Y₂Co₃RuSi₂Ge₂ [#25], 1 + 1 superlattice by PET-OMat-S (machine-learned potential) => volume 15.8 Å3/atom
Fe₃AlSiGe [#123], 1 + 1 superlattice by PET-OMat-S (machine-learned potential) => volume 11.4 Å3/atom
strontium nickel germanide (SrNi₂Ge) [#166] by PET-OMat-S (machine-learned potential) => Hill shear modulus 30.31 GPa, Young's modulus (Voigt–Reuss–Hill average) 79.32 GPa, elastic stiffness coefficient c11 167.9 GPa, elastic stiffness coefficient c12 77.17 GPa, elastic stiffness coefficient c13 20.49 GPa, elastic stiffness coefficient c33 95.86 GPa
HfTiCo2Pd2In2 [P4/nmm], 2 + 2 superlattice by r²SCAN => computed Eg 0.00 eV
Sc6Ru4FeCo [P4/mmm], 1 + 1 superlattice by MACE-MPA-0 (machine-learned potential) => volume 16.3 Å3/atom
intermetallic NbAlCo₄ [#216], 1 + 1 superlattice by PBEsol+DMFT => maximum long-time d-shell magnetic moment in the paramagnetic phase 0.236 Bohr magnetons, largest instantaneous d-shell moment m_inst 1.742 Bohr magnetons, m*/m_band 1.442
ordered GeSe₀.₅Te₀.₅, sheet, two layers, parallel, Se over a deeper Ge by mTASK (remark: doubtful) => E_vac − E_CBM 2.74 eV
Cs₂BiSbTe₄ [#6], 1 + 1 superlattice by HSE06 => me* 0.16 m_0
MoRuSi [Pnma] by PBEsol => computed Eg 0.00 eV
intermetallic Hf₄Os₂Al₃In₃ [#187], 1 + 1 superlattice by PBEsol => compression modulus 151 GPa
Sc4FeCo [I422] by PET-OMat-S (machine-learned potential) => elastic stiffness coefficient c44 6.40 GPa, highest phonon frequency at q = 0 for the cell used in the calculation 236.6 cm⁻¹, νH 0.399
Li₃AgH₄S₄ [#3] by rSCAN => me* 0.46 m_0
sodium calcium antimonide (NaCaSb) [#216] by QSGW => computed Eg 2.65 eV
Sr2MnZnO2Se2 [P3m1] by HSE06 => reflectance R at λ = 589 nm 14.33 %, refractive index at a wavelength of 589 nm 2.218, imaginary refractive index (589 nm) 0.001, refractive index at a wavelength of 193 nm 2.533, imaginary refractive index (193 nm) 1.067
tetragonal yttrium disilicide by PET-OMat-S (machine-learned potential) => volume 19.3 Å3/atom; vs experiment: YSi2 (P6/mmm): volume = 17.71 Å³/atom (diffraction)
barium strontium nickel sulfide (BaSrNi₂S₆) [#187], 1 + 1 superlattice by v2-sregTM (remark: doubtful: the average over energy may be far from the value at the Fermi level itself, and can even change the other way) => N(E) within ~0.4 eV of EF 0.419 states/eV per atom
VGe₂ (vanadium digermanide) [#139] by PBEsol => N(E) within ~0.4 eV of EF 0.468 states/eV per atom
titanium tin antimonide (Ti₄SnSb) [#164], 2 + 2 superlattice by r2SCAN-L => N(E) within ~0.4 eV of EF 1.046 states/eV per atom
Ba₂CPNBr₂ [#8] by PBEsol => formation energy -1.32 eV atom⁻¹
CdZn₂SeTe₂ [#21] by r2SCAN+SOC => computed Eg 0.30 eV
LiNbO3-type ZnTiO3 [R3c] by RPA@r2SCAN => formation energy -2.60 eV atom⁻¹; vs experiment: ZnTiO3 (R-3): formation enthalpy = -309.1 kcal/mol (298 K)
intermetallic CoRhPt₄ [#65], 1 + 1 superlattice by PET-OMat-S (machine-learned potential) => formation energy -0.06 eV atom⁻¹
chalcopyrite silver gallium sulfide [#122] by WC => computed Eg 0.94 eV; vs experiment: band gap = 2.73 eV
yttrium scandium nitride (YScN₂) [#129], 2 + 2 superlattice by PBEsol => compression modulus 183 GPa
V2FeRu [Pmma], 4 + 4 superlattice by r²SCAN (remark: doubtful) => magnetic moment 0.36 μB/atom
intermetallic TaNiPt [#38], 1 + 1 superlattice by vdW-DF3-opt2 => N(E) within ~0.4 eV of EF 0.490 states/eV per atom
cesium barium antimonide (CsBaSb) [#194] by vdW-DF-C09 => compression modulus 26 GPa
Ag₂In₂SeSTe₂ [#160], 1 + 1 superlattice by PBEsol => formation energy -0.21 eV atom⁻¹
NaNbO₃ (sodium niobate) [#99] by PBEsol => median energy of optical transitions 5.400 eV
rhodium bismuth sulfide (RhBiS) [#198] by vdW-DF2 => hole effective mass mh* harmonically averaged over directions 0.395 m_0
ZrTaSeTe3 [P3m1] by r2SCAN+D3(BJ) => formation energy -0.84 eV atom⁻¹
NiPtCu6 [I4mm], 1 + 1 superlattice by PET-OMat-S (machine-learned potential) => Debye temperature from elastic constants 330.9 K